DFT results

compound & space group & case & method & remark & result & expt. \\
\hline
Ba2TaNbO6 & P4/mmm, #123 & (1,1) superlattice & BEEF-vdW & - & volume 14 Å³/atom & - \\
HfZrTi2Te8 & P2/m, #10 & (2,2) superlattice & r²SCAN+D3(BJ) & - & volume 29 Å³/atom & - \\
Zr2Mn2GaGeC2 & P3m1, #156 & (2,2) superlattice & r²SCAN & - & net magnetic moment 0.7 μB/atom & - \\
GeZrO3 & R3m, #160 & - & PBEsol & doubtful & mean electron effective mass 0.83 m_e & - \\
Ba6SnGeO2 & P4/mmm, #123 & (1,1) superlattice & PBEsol & - & formation energy -1.4 eV/atom & - \\
Ti2AgAu & P2/m, #10 & (4,4) superlattice & MACE-MPA-0 (machine-learned potential) & - & formation energy -0.1 eV/atom & - \\
Po3P2 & R-3m, #166 & - & r²SCAN+D3(BJ) & - & lattice constant a 4.073 Å; lattice constant c 28.62 Å; density 8.348 g/cm³; mean distance to the nearest neighbour 2.870 Å; mean distance from P to its 6 nearest neighbours 2.903 Å & - \\
B1 calcium oxide & - & - & r²SCAN & - & Poisson's ratio (Hill average) 0.216; longitudinal speed of sound in a polycrystal 8.226 km/s; transverse speed of sound in a polycrystal 4.952 km/s; elastic Debye temperature 678.0 K & Poisson's ratio = 0.21 (isotropic average of measured elastic constants), longitudinal speed of sound = 7.933 km/s (rock salt, 273 K, Hill average of single-crystal constants, ultrasonic pulse), transverse speed of sound = 4.905 km/s (300 K, isotropic average from elastic moduli), Debye temperature = 648 K (from elastic constants at 80-270 K) \\
SrGeO3 & Pm-3m & - & r²SCAN & - & median energy of the optical transitions 10.09 eV & - \\
D022 niobium trialuminide & - & - & PBEsol & - & density of states within about 0.4 eV of the Fermi level 0.180 states/eV per atom & - \\
CsKTlGaPb2 & Pmm2 & 1 + 1 superlattice & AM05 & - & density of states within about 0.4 eV of the Fermi level 0.359 states/eV per atom & - \\
Hf2Zr2CuZnGa2 & R-3m, #166 & (2,2) superlattice & PBEsol & - & formation energy -0.3 eV/atom & - \\
MgCdTeSe & P4mm, #99 & (4,4) superlattice & PET-OMAD-S (machine-learned potential) & - & volume 24 Å³/atom & - \\
Ru2Ge & Pnma & - & MACE-MPA-0 (machine-learned potential) & - & elastic Debye temperature 406.5 K & - \\
hexagonal β-CuCNS & - & - & MACE-MPA-0 (machine-learned potential) & - & volume 18 Å³/atom & CuCNS (Pbca): volume = 16.53 Å³/atom (diffraction) \\
Ti2Cu3Ag3 & P2_1/m, #11 & (2,2) superlattice & PET-MAD-S 1.6 (machine-learned potential) & - & bulk modulus 119 GPa & - \\